{"compound": "rhombohedral Sn3Si3C8", "space_group": "R3m", "system": "pressurized to 4.5 GPa", "method": "r2SCAN meta-GGA", "volume [Å³ per atom]": 11.9}
{"compound": "monoclinic Zn4SiGe3As8", "space_group": "C2", "method": "DFT (PBEsol)", "density of states within about 0.4 eV of the Fermi level [states/eV per atom]": 0.119}
{"compound": "hexagonal TaWIr6", "space_group": "P-6m2", "method": "HSE06 hybrid DFT", "calculated band gap [eV]": 0.00}
{"compound": "mawsonite (Cu6Fe2SnS8)", "method": "PBEsol+DMFT", "remark": "not the ground state", "largest lasting moment of a d shell in the paramagnet [μB]": 2.787, "largest instantaneous moment of a d shell [μB]": 2.973}
{"compound": "rhombohedral MgB2GeO6", "space_group": "R-3", "system": "+4.5% [1-100]/[0001] shear strain", "method": "DFT-LDA", "mean electron mass [electron masses]": 1.25}
{"compound": "tetragonal NbRu4Al3", "space_group": "P4/mmm", "method": "DFT (PBEsol)", "volume [Å³ per atom]": 13.8}
{"compound": "trigonal NaCaLuF6", "space_group": "P3", "method": "PET-MAD-S 1.6 (machine-learned potential)", "elastic constant C44 [GPa]": 53.85, "Poisson's ratio (Hill average)": 0.264, "longitudinal speed of sound in a polycrystal [km/s]": 5.241, "transverse speed of sound in a polycrystal [km/s]": 2.970, "elastic Debye temperature [K]": 432.0}
{"compound": "CdF2", "space_group": "Pnma", "system": "+1% biaxial strain in the (010) plane", "method": "DFT (PBEsol)", "energy relative to the unstrained cell [meV/atom]": 1.032, "mean in-plane stress, positive in tension [GPa]": 1.398}
{"compound": "orthorhombic aluminium titanate", "space_group": "Pnnm", "system": "cell parameters taken from Al2SiO5", "method": "HSE06 hybrid DFT", "mean distance to the nearest neighbour [Å]": 1.784, "mean distance from the Ti site to its 4 nearest neighbours [Å]": 1.771}
{"compound": "triclinic C3H6N8", "space_group": "P-1", "system": "pressurized to 2 GPa", "method": "r2SCAN+D3(BJ)", "remark": "doubtful", "mean electron mass [electron masses]": 4.23}
{"compound": "tetragonal Ba2RuHgN", "space_group": "P4/mmm", "method": "HISS", "density of states within about 0.2 eV of the Fermi level [states/eV per atom]": 0.490}
{"compound": "tetragonal Cs2SnCl5Br", "space_group": "I4mm", "system": "cell parameters taken from Cs2GeCl5Br", "method": "DFT (PBEsol)", "bulk modulus [GPa]": 15}
{"compound": "tetragonal Ba2CoPtN", "space_group": "P4/mmm", "system": "pressurized to 2 GPa", "method": "HSE06 hybrid DFT", "density of states within about 0.4 eV of the Fermi level [states/eV per atom]": 0.087, "largest spin moment on one atom [μB]": 1.729}
{"compound": "tetragonal CsHI2", "space_group": "I4/mcm", "method": "DFT (PBEsol)", "bulk modulus [GPa]": 9}
{"compound": "orthorhombic SrPd3B", "space_group": "Imma", "method": "HSE06 hybrid DFT", "lowest optical phonon at the zone centre (negative if imaginary) [cm⁻¹]": 48.82}
{"compound": "trigonal Hf3Se2Te4", "space_group": "P-3m1", "method": "optB88-vdW", "volume [Å³ per atom]": 29.4}
{"compound": "tetragonal Al5MoRh4", "space_group": "P4/mmm", "method": "r2SCAN+SOC", "density of states within about 0.2 eV of the Fermi level [states/eV per atom]": 0.390, "largest spin moment on one atom [μB]": 0.662, "largest orbital moment on one atom, in size [μB]": 0.012}
{"compound": "cubic Nb2TaMo", "space_group": "Fm-3m", "method": "SevenNet-l3i5 (machine-learned potential)", "longitudinal speed of sound in a polycrystal [km/s]": 4.635, "transverse speed of sound in a polycrystal [km/s]": 1.428, "elastic Debye temperature [K]": 186.4}
{"compound": "hexagonal CePt2Zn3", "space_group": "P6/mmm", "system": "(0001) in-plane biaxial strain of -3%", "method": "PBEsol+SOC", "density of states within about 0.2 eV of the Fermi level [states/eV per atom]": 1.164, "largest spin moment on one atom [μB]": 0.029}
{"compound": "tetragonal MnPt3", "space_group": "P4/mmm", "system": "under biaxial strain of +2.4% in the (001) plane, other dimensions fixed", "observed": "unstrained MnPt3 (Cu3Au type, Pm-3m): ordered moment = 3.64 μB (for Mn)", "method": "v2-sregTM", "density of states within about 0.4 eV of the Fermi level [states/eV per atom]": 0.906, "largest spin moment on one atom [μB]": 3.592}
{"compound": "orthorhombic HfZrSe10", "space_group": "Amm2", "system": "(001) in-plane biaxial strain of -2.4%", "method": "r2SCAN+D3(BJ)", "calculated band gap [eV]": 0.00}
{"compound": "B19 TiPt", "space_group": "Pmma", "observed": "TiPt (Pm-3m): volume = 16.26 Å³/atom (diffraction)", "method": "r2SCAN meta-GGA", "volume [Å³ per atom]": 15.5}
{"compound": "CCl3F", "space_group": "Pnma", "method": "rVV10", "remark": "doubtful", "mean electron mass [electron masses]": 3.85}
{"compound": "monoclinic PbGeAl2F10", "space_group": "C2", "method": "MGGAC", "mean electron mass [electron masses]": 1.63}
{"compound": "hexagonal gallium(II) selenide", "space_group": "P63/mmc", "observed": "GaSe (P-6m2): volume = 24.14 Å³/atom (diffraction)", "method": "DFT (PBEsol)", "volume [Å³ per atom]": 24.3}
{"compound": "tetragonal Ti3MoRu3Co", "space_group": "P4mm", "method": "MACE-MPA-0 (machine-learned potential)", "bulk modulus [GPa]": 231}
{"compound": "trigonal magnesium orthotitanate", "space_group": "P-3m1", "system": "cell parameters taken from Mg2SiO4", "observed": "unstrained Mg2TiO4 (cubic, Fd-3m): refractive index = 1.959 (at 589 nm)", "method": "DFT (PBEsol)", "lowest optical phonon at the zone centre (negative if imaginary) [cm⁻¹]": 95.76, "mean electronic relative permittivity": 3.516, "long-wavelength refractive index (mean over directions)": 1.875, "birefringence (extraordinary less ordinary index)": 0.060}
{"compound": "rhombohedral TaNb2W4Cu", "space_group": "R-3m", "method": "GAM", "density of states within about 0.2 eV of the Fermi level [states/eV per atom]": 0.708}
{"compound": "monoclinic La3Cd2Sn4", "space_group": "C2/m", "method": "DFT (PBEsol)", "elastic Debye temperature [K]": 209.1}
{"compound": "orthorhombic diindium tritelluride", "space_group": "Cmc21", "system": "(001) in-plane biaxial strain of +1%", "observed": "unstrained In2Te3 (sphalerite, high-temperature, F-43m): band gap = 1.0 eV (298 K, approximate)", "method": "PBEsol+D3", "calculated band gap [eV]": 0.23}
{"compound": "orthorhombic Mg3Pt3Zn2", "space_group": "Immm", "method": "r2SCAN meta-GGA", "lattice constant a [Å]": 3.633, "lattice constant b [Å]": 4.059, "lattice constant c [Å]": 16.46, "density [g/cm³]": 10.79, "mean distance to the nearest neighbour [Å]": 2.686, "shortest distance from Mg to its first shell of neighbours [Å]": 2.724}
{"compound": "carbon dioxide-III", "space_group": "Cmce", "method": "DFT-LDA", "hole mass (harmonic mean over directions) [m_e]": 3.224}